Simulation summary

LaAl3 (lanthanum trialuminide), film with its surfaces parallel to the (0001) planes, t ≈ 9 Å, outermost Al atoms replaced with Au by DFT-LDA → mean density of states in a window of roughly ±0.2 eV centred on E_F 0.651 states/eV per atom
monoclinic HgTe5Zn4 [Cm], neutral mercury-on-tellurium antisite defect (HgTe) (site 1 of 5), cell size N_atoms = 30 by DFT (PBE) → average outward displacement of the defect's nearest neighbors 0.071 Å, largest atomic shift in the host crystal 0.142 Å
rhombohedral LiNO3 (lithium nitrate) [R-3c], neutral nitrogen interstitial (N_i), cell size N_atoms = 30 by r2SCAN+D4 → calculated widest gap in the density of states around E_F 1.351 eV, calculated energy of the lowest unoccupied state relative to the highest occupied state 1.172 eV
trigonal Mg2STe2Zn [P3m1] by DFT (r2SCAN) → a-axis lattice constant 4.296 Å, cell length c 10.69 Å
rhombohedral GeO6SnZn2 [R3] by DFT (PBE) → calculated widest gap in the density of states around E_F 1.236 eV, calculated energy of the lowest unoccupied state relative to the highest occupied state 1.236 eV
InAl2PAs2 [I-4m2] by DFT (PBEsol) → lowest ω_opt(Γ) (< 0 if imaginary) 62.33 cm-1
monoclinic MoSeS (molybdenum sulfide selenide) [C2/m], substitutional tellurium on the sulfur site (TeS) (site 2 of 2), 1 out of 8 by PBE+D3(BJ) → substitution energy 1.3 eV
PtPdSi [P-62m], (10-10) surface, 16.8 Å film by DFT (PBE) → work function φ 4.8 eV
BiTe [P-3m1] by PBE+D3(BJ) → a-axis lattice constant 4.423 Å, cell length c 23.76 Å; vs measured: a = 4.422, c = 24.05 Å (diffraction)
TiNbAl6 [C2/m] by PET-OMAD-S (machine-learned potential) → formation energy from the elements -0.4 eV per atom
tetragonal BrCl2CsSr [P4mm] by rev-vdW-DF2 → Hill-averaged shear modulus G_H 9.29 GPa, VRH Young's modulus 24.06 GPa, maximum zone-centre vibrational frequency of the computational cell 241.9 cm-1, ν_VRH 0.295, longitudinal wave speed c_L in a polycrystal 3.160 km/s, polycrystalline shear wave velocity 1.704 km/s
C16 Al2Cu(101) surface, film thickness 9.4 Å by WC → work function φ 4.6 eV
Mg2Si [Fm-3m], neutral Mg vacancy, 24-atom cell, Si-rich by DFT (PBEsol) (remark: doubtful) → E_form 1.7 eV
rhombohedral GaInTe2 [R-3m], substitutional cadmium on the indium site (CdIn), 1 out of 13 by DFT (PBEsol) → substitution energy 0.0 eV
Li4PdCdIn2 [R3m], Zn substituting for Cd, 1 in 4 by DFT (PBE) → mean density of states in a window of roughly ±0.4 eV centred on E_F 0.338 states/eV per atom
Y3In2N5 [R-3m], Pb substituting for In, 1 in 6 by DFT (r2SCAN) → substitution energy 2.4 eV
orthorhombic N4NbO2Sc2Ta [Amm2] by DFT (PBE) → calculated VBM–CBM gap 1.3 eV
BN [P-6m2], sheet, 1 layer by DFT (r2SCAN) → calculated minimum direct energy gap 5.397 eV; vs measured: BN (hexagonal layered, P63/mmc): smallest direct gap = 6.36 eV (film, 300 K, photocurrent excitation spectroscopy)
tetragonal GeIrPd(100) surface [P4/nmm], film thickness 5.7 Å by RPBE → mean density of states in a window of roughly ±0.2 eV centred on E_F 0.742 states/eV per atom
trigonal La2O2Se (lanthanum oxyselenide) [P-3m1], neutral oxygen vacancy (VO), relative to the pure elements, supercell of 30 atoms by MACE-MPA-0 (machine-learned potential) → E_form 6.3 eV
trigonal AuCu3Sn4 [P-3m1] by DFT (r2SCAN) → formation energy from the elements 0.0 eV per atom
alpha-GeTe [R3m], (11-20) surface, 8.3 Å film by DFT-LDA (remark: doubtful: it includes the strain energy of another functional's geometry) → surface energy per unit area 0.5 J/m²
L12 TiZn3 [Pm-3m] by revPBE → mean density of states in a window of roughly ±0.2 eV centred on E_F 0.813 states/eV per atom, mean Fermi velocity ⟨v_F⟩ 3.552 10⁵ m/s
chalcopyrite LiInTe2 [I-42d], neutral Te-on-In antisite, 32-atom cell, from the pure elements by MACE-MPA-0 (machine-learned potential) → E_form 1.9 eV